First-principles data

r²SCAN+rVV10 gives the (100) surface of LuNiC2 (Amm2) (no spin) a surface energy of 2.23 J/m2.

PBE predicts that AlB2-type ZrB2 (P6/mmm) has a volume of 10.3 Å³/atom. When it is measured, the volume is 10.18 Å³/atom (diffraction).

r2SCAN gives orthorhombic perovskite NdGaO3 a volume of 11.6 Å³/atom. As measured, it has a volume of 11.44 Å³/atom (diffraction).

r2SCAN gives PaAsO (#129) an energy of formation of -2.44 eV/atom.

band alignment in G0W0 (on r²SCAN's bands) predicts that a (001)-oriented surface of SnCl2F2 (#139) has an ionisation energy by G0W0 of 10.54 eV and an electron affinity by G0W0 at the most stable face of 4.66 eV.

LDA predicts that +0%-strained GaN with In in channel plane 4, separated from the TiN overlayer by 13 ML of AlN (remark: planes in order from the GaN) has a sheet density of 31.9 10¹²/cm², a mean barrier height of 1.95 eV, a least buckling of a nitride plane of 0.54 Å, a depth of the electron gas of 7.35 Å and a subband splitting of 1.01 eV.

r2SCAN gives ScO(OH) (#31) an electronic permittivity by r2SCAN of 3.83.

r2SCAN predicts that a (100)-oriented surface of Os2ZrAl (#225) has a surface energy of 2.56 J/m2.

r2SCAN gives Ca5Sb3F (#62) an electronic permittivity by r2SCAN of 8.39.

r2SCAN predicts that the (10-10) surface of TiRe4OsN2 (P-3m1) has a work function of 4.92 eV.

r2SCAN predicts that Li2Zn2(CO3)3 (#155) has a volume of 9.5 Å³/atom.

r2SCAN predicts that Li6CaCeN4 (#10) has a volume of 10.2 Å³/atom.

PBE predicts that a (101)-oriented surface of La5Tl2 (#139) has a surface energy of 0.76 J/m2.

r2SCAN gives a (110)-oriented surface of MgCuSn (#216) a surface energy of 1.00 J/m2.

vdW-DF-cx gives AcMgI (#164) a net moment of 0.18 μB/atom.

r2SCAN gives GaAlO3 (#148) an energy of formation of -2.69 eV/atom.